When TiAg (space group No. 129) is calculated with DFT (LDA), the volume per atom is 16.0 Å^3/atom. As measured, TiAg (P4/mmm) has a volume of 17.17 Å³/atom (diffraction).
We ran DFT-PBE on MgZnCd6S3Se5 (space group Cm) and found that its volume per atom is 27.2 Å^3/atom.
When BiSb$_{3}$Te$_{6}$ (space group No. 8) is calculated with PBE+D3(BJ), the volume per atom is 32.0 Å^3/atom.
When Sn$_{2}$Ge$_{2}$TeSe$_{3}$ (space group No. 8) is calculated with DFT-PBEsol, the volume per atom is 25.2 Å^3/atom.
When In$_{4}$Ga$_{4}$As$_{4}$Bi$_{3}$Sb (space group No. 160) is calculated with PET-OMat-S (machine-learned potential), the volume per atom is 31.1 Å^3/atom.
We ran SevenNet-l3i5+D3(BJ) (machine-learned potential) on Cs$_{2}$SBr$_{3}$I$_{3}$ (space group No. 160) and found that its volume per atom is 38.4 Å^3/atom.
We ran vdW-DF-cx on HfSiO$_{4}$ (space group No. 51) and found that its volume per atom is 23.1 Å^3/atom. Experimentally, HfSiO4 (I41/amd) has a volume of 10.73 Å³/atom (diffraction).
When MgScGaO$_{4}$ (space group No. 160) is calculated with DFT-PBEsol, the volume per atom is 11.2 Å^3/atom.
We ran PET-OMat-S (machine-learned potential) on NiS (space group No. 131) and found that its volume per atom is 15.8 Å^3/atom. When NiS (R3m) is measured, the volume is 14.02 Å³/atom (diffraction).
We ran MACE-MPA-0 (machine-learned potential) on Hf$_{12}$CoAgBi$_{4}$ (space group No. 189) and found that its volume per atom is 21.9 Å^3/atom.
We ran DFT (r2SCAN) on NiAs-type SnCu and found that its volume per atom is 18.6 Å^3/atom. Experiment gives it a volume of 19.33 Å³/atom (diffraction).
When ordered Mg$_{0.2}$Cd$_{0.8}$Se (space group No. 8) is calculated with PET-OMAD-S (machine-learned potential), the volume per atom is 27.7 Å^3/atom.